In the lab, BrNa (Fm-3m) shows a formation enthalpy of -361 kJ/mol (compiled standard enthalpy). cubic BrNa [Pm-3m] was studied in revPBE, where its formation enthalpy equals -1.6 eV atom⁻¹.
Within PBE+D3, orthorhombic AsGa3InP3 [Amm2] is found to have a formation enthalpy of -0.4 eV atom⁻¹.
Within PET-OMat-S (machine-learned potential), HgSnSeTe [P4/mmm] is found to have a formation enthalpy of -0.2 eV atom⁻¹.
Within MS2, SnReTe4 [P2/m] (remark: doubtful: it includes the strain energy of another functional's geometry) is found to have a formation enthalpy of 0.0 eV atom⁻¹.
Within r2SCAN, hexagonal AlC4SiTa6 [P-6m2] (remark: doubtful: it includes the strain energy of another functional's geometry) is found to have a formation enthalpy of -0.6 eV atom⁻¹.
Within PBEsol, GaB5P3As3 [P3m1] is found to have a formation enthalpy of -0.1 eV atom⁻¹.
Within optB88-vdW, tetragonal AuIn3 [I4/mmm] (remark: doubtful: it includes the strain energy of another functional's geometry) is found to have a formation enthalpy of 0.0 eV atom⁻¹.
Within PBEsol, trigonal Ba3O9Sn2Zr [P-3m1] is found to have a formation enthalpy of -2.7 eV atom⁻¹.